Simulation summary

Experimentally, undoped LiTaO3 (R3c) has a band gap of 4.71 eV (UV absorption edge).
Task: estimate the DFT-HSE06 result for Sc substituting for Ta in ferroelectric LiTaO3 in R3c (1 in 14).
Answer: calculated largest eigenvalue gap in the neighborhood of the Fermi level 3.404 eV, calculated highest occupied to lowest unoccupied eigenvalue gap 1.270 eV, total magnetic moment per cell 2 Bohr magnetons and largest atomic spin magnetic moment 0.583 Bohr magnetons

Task: estimate the DFT-HSE06 result for C$_{6}$Mn$_{2}$N$_{6}$Ru in P-31m.
Answer: calculated largest eigenvalue gap in the neighborhood of the Fermi level 4.606 eV, calculated highest occupied to lowest unoccupied eigenvalue gap 4.606 eV and largest atomic spin magnetic moment 4.494 Bohr magnetons

Q: What does DD-PBE0 give for gallium at the aluminum position (site 2 of 3) in Al$_{3}$In$_{2}$P$_{5}$ in Cm (substitution level 1/9)?
A: The calculated largest eigenvalue gap in the neighborhood of the Fermi level is 2.032 eV and the calculated highest occupied to lowest unoccupied eigenvalue gap is 2.032 eV.

Task: estimate the DFT-HSE06 result for a neutral vacant potassium site (site 2 of 2) in Br$_{4}$InK$_{2}$Na in P2/m (32 atoms per supercell).
Answer: calculated largest eigenvalue gap in the neighborhood of the Fermi level 3.374 eV, calculated highest occupied to lowest unoccupied eigenvalue gap 0.000 eV, total magnetic moment per cell 1 Bohr magnetons and largest atomic spin magnetic moment 0.098 Bohr magnetons

Q: What does DFT-HSE06 give for Pb$_{5}$SSe$_{7}$Sn$_{3}$ in Pm?
A: The calculated largest eigenvalue gap in the neighborhood of the Fermi level is 0.464 eV and the calculated highest occupied to lowest unoccupied eigenvalue gap is 0.464 eV.

Experiment gives undoped MoO3 (α, orthorhombic, Pnma) an optical gap of 3.1 eV (powder, 298 K, approximate, UV-Vis diffuse reflectance).
Q: What does DFT-HSE06 give for palladium at the molybdenum position in α-MoO$_{3}$ in Pnma (dopant: Pd, 25%)?
A: The calculated largest eigenvalue gap in the neighborhood of the Fermi level is 0.525 eV, the calculated highest occupied to lowest unoccupied eigenvalue gap is 0.525 eV, the total magnetic moment per cell is 2 Bohr magnetons and the largest atomic spin magnetic moment is 0.826 Bohr magnetons.

In the lab, In0.75Ga0.25P (P63mc) shows a band gap of 1.6 eV (nanostructure, 10 K, photoluminescence assigned to band-to-band emission).
Task: estimate the DFT-HSE06 result for iron at the gallium position in GaIn$_{3}$P$_{4}$ in Pm (substitution level 1/4).
Answer: calculated largest eigenvalue gap in the neighborhood of the Fermi level 1.076 eV, calculated highest occupied to lowest unoccupied eigenvalue gap 1.076 eV, total magnetic moment per cell 5 Bohr magnetons and largest atomic spin magnetic moment 3.830 Bohr magnetons

Q: What does GAM give for aluminum at the lead position (next to 5 S and 1 Se) in Pb$_{3}$S$_{2}$Se in P4/mmm (substitution level 1/12) (remark: doubtful: the cells may differ in a second way, such as a distortion that only some of them made, so their differences needn't come from the stated change)?
A: The calculated largest eigenvalue gap in the neighborhood of the Fermi level is 0.745 eV and the calculated highest occupied to lowest unoccupied eigenvalue gap is 0.000 eV.

Q: What does DFT-r2SCAN give for Sr substituting for K in KNaLi2S2 in P4mm (1 in 4)?
A: The calculated largest eigenvalue gap in the neighborhood of the Fermi level is 3.123 eV and the calculated highest occupied to lowest unoccupied eigenvalue gap is 0.000 eV.

Task: estimate the DFT-HSE06 result for K2PdF6 in P-3m1.
Answer: calculated largest eigenvalue gap in the neighborhood of the Fermi level 4.560 eV and calculated highest occupied to lowest unoccupied eigenvalue gap 4.560 eV

Task: estimate the HSE06+D3(BJ) result for a neutral vacant selenium site in CdHg$_{2}$S$_{2}$Se in C2 (24 atoms per supercell).
Answer: calculated largest eigenvalue gap in the neighborhood of the Fermi level 2.204 eV and calculated highest occupied to lowest unoccupied eigenvalue gap 2.204 eV

In the lab, undoped Y2O3 (Ia-3) shows a band gap of 5.6 eV (approximate).
Task: estimate the DFT-HSE06 result for Ba substituting for Y (site 2 of 3) in monoclinic Y2O3 in C2/m (1 in 12).
Answer: calculated largest eigenvalue gap in the neighborhood of the Fermi level 3.410 eV, calculated highest occupied to lowest unoccupied eigenvalue gap 2.013 eV, total magnetic moment per cell 1 Bohr magnetons and largest atomic spin magnetic moment 0.518 Bohr magnetons

Q: What does HSE12 give for a neutral vacant sulfur site (site 3 of 5) in a sheet of PtS$_{5}$SeSn$_{2}$ (27 atoms per supercell)?
A: The calculated largest eigenvalue gap in the neighborhood of the Fermi level is 2.095 eV and the calculated highest occupied to lowest unoccupied eigenvalue gap is 2.095 eV.

Task: estimate the DFT-HSE06 result for a neutral vacant germanium site (3-fold site) in Ge$_{6}$S$_{3}$SnTe$_{4}$ in Cm (28 atoms per supercell).
Answer: calculated largest eigenvalue gap in the neighborhood of the Fermi level 0.484 eV and calculated highest occupied to lowest unoccupied eigenvalue gap 0.000 eV

Q: What does DFT-PBEsol give for HgMgTe$_{5}$Zn$_{3}$ in R3m?
A: The calculated largest eigenvalue gap in the neighborhood of the Fermi level is 0.469 eV and the calculated highest occupied to lowest unoccupied eigenvalue gap is 0.469 eV.

Task: estimate the DFT (LDA) result for kesterite-type Cu$_{2}$GeTe$_{4}$Zn.
Answer: calculated largest eigenvalue gap in the neighborhood of the Fermi level 0.405 eV and calculated highest occupied to lowest unoccupied eigenvalue gap 0.000 eV

Task: estimate the HSE06@PBE result for MgS in P6$_{3}$mc.
Answer: calculated largest eigenvalue gap in the neighborhood of the Fermi level 4.488 eV and calculated highest occupied to lowest unoccupied eigenvalue gap 4.488 eV

Q: What does B3PW91 give for As$_{3}$Nb$_{7}$P$_{5}$Ta in C2 (remark: doubtful)?
A: The calculated largest eigenvalue gap in the neighborhood of the Fermi level is 0.541 eV and the calculated highest occupied to lowest unoccupied eigenvalue gap is 0.541 eV.

Task: estimate the DFT-HSE06 result for a neutral O vacancy in CaPdSeO6 in P312 (27-atom cell).
Answer: calculated largest eigenvalue gap in the neighborhood of the Fermi level 2.335 eV and calculated highest occupied to lowest unoccupied eigenvalue gap 2.335 eV

Q: What does B1WC give for antimony at the tellurium position in Br$_{4}$Cl$_{2}$Rb$_{2}$Te in I4/m (substitution level 1/4)?
A: The calculated largest eigenvalue gap in the neighborhood of the Fermi level is 1.337 eV, the total magnetic moment per cell is 1 Bohr magnetons and the largest atomic spin magnetic moment is 0.215 Bohr magnetons.

Q: What does SOGGA11 give for phosphorus at the antimony position in Bi$_{2}$KO$_{6}$Sb in R3 (substitution level 1/4)?
A: The calculated largest eigenvalue gap in the neighborhood of the Fermi level is 3.163 eV and the calculated highest occupied to lowest unoccupied eigenvalue gap is 3.163 eV.

Q: What does DFT-HSE06 give for selenium at the aluminum position in Al$_{2}$MgO$_{4}$ in Cmcm (substitution level 1/12)?
A: The calculated largest eigenvalue gap in the neighborhood of the Fermi level is 2.221 eV, the calculated highest occupied to lowest unoccupied eigenvalue gap is 2.221 eV and the total magnetic moment per cell is 1 Bohr magnetons.

As measured, CuCNS (β, R3m) has an optical gap of 3.6 eV (p-type, absorption edge at 345 nm, diffuse reflectance).
Q: What does DFT-r2SCAN give for Al substituting for Cu in beta-CuCNS in R3m (1 in 8)?
A: The calculated largest eigenvalue gap in the neighborhood of the Fermi level is 0.890 eV and the calculated highest occupied to lowest unoccupied eigenvalue gap is 0.890 eV.

Q: What does DFT-HSE06 give for a sheet of Mo$_{2}$Nb$_{2}$S$_{10}$W?
A: The calculated largest eigenvalue gap in the neighborhood of the Fermi level is 1.332 eV and the calculated highest occupied to lowest unoccupied eigenvalue gap is 0.000 eV.

Task: estimate the HISS result for Cd$_{5}$S$_{6}$SeZn$_{2}$ in R3m.
Answer: calculated largest eigenvalue gap in the neighborhood of the Fermi level 2.566 eV and calculated highest occupied to lowest unoccupied eigenvalue gap 2.566 eV

Task: estimate the r2SCAN+D3(BJ) result for zirconium at the titanium position in GeSe$_{6}$Ti in P-1 (substitution level 1/4).
Answer: calculated largest eigenvalue gap in the neighborhood of the Fermi level 0.511 eV and calculated highest occupied to lowest unoccupied eigenvalue gap 0.511 eV

Q: What does r2SCAN+D4 give for arsenic at the tellurium position in stannite CdCu$_{2}$SiTe$_{4}$ (substitution level 1/16)?
A: The calculated largest eigenvalue gap in the neighborhood of the Fermi level is 0.706 eV and the calculated highest occupied to lowest unoccupied eigenvalue gap is 0.000 eV.

Experimentally, undoped GeP2Zn (chalcopyrite, I-42d) has a band gap of 2.2 eV (298 K).
Task: estimate the r2SCAN+SOC result for silicon at the zinc position in chalcopyrite GeP$_{2}$Zn (substitution level 1/8).
Answer: calculated largest eigenvalue gap in the neighborhood of the Fermi level 0.601 eV and calculated highest occupied to lowest unoccupied eigenvalue gap 0.000 eV

Task: estimate the DFT-HSE06 result for PRb$_{12}$Te$_{11}$Zn$_{6}$ in P1.
Answer: calculated largest eigenvalue gap in the neighborhood of the Fermi level 1.364 eV, calculated highest occupied to lowest unoccupied eigenvalue gap 1.324 eV and largest atomic spin magnetic moment 0.466 Bohr magnetons

Task: estimate the DFT-PBEsol result for neutral interstitial fluorine in F$_{3}$Ge$_{3}$O$_{4}$P in P1 (33 atoms per supercell) (remark: doubtful).
Answer: calculated largest eigenvalue gap in the neighborhood of the Fermi level 2.238 eV

Q: What does DD-r2SCANH give for a neutral vacant tellurium site in S$_{2}$TeZn$_{3}$ in Imm2 (30 atoms per supercell)?
A: The calculated largest eigenvalue gap in the neighborhood of the Fermi level is 2.948 eV and the calculated highest occupied to lowest unoccupied eigenvalue gap is 2.948 eV.

Q: What does DFT-PBEsol give for fluorine at the carbon position in C$_{3}$Sc$_{4}$ in I-43d (substitution level 1/12) (remark: doubtful: the moment doesn't fit the electron count, so bands are partly filled on this k-mesh)?
A: The calculated largest eigenvalue gap in the neighborhood of the Fermi level is 0.387 eV and the calculated highest occupied to lowest unoccupied eigenvalue gap is 0.000 eV.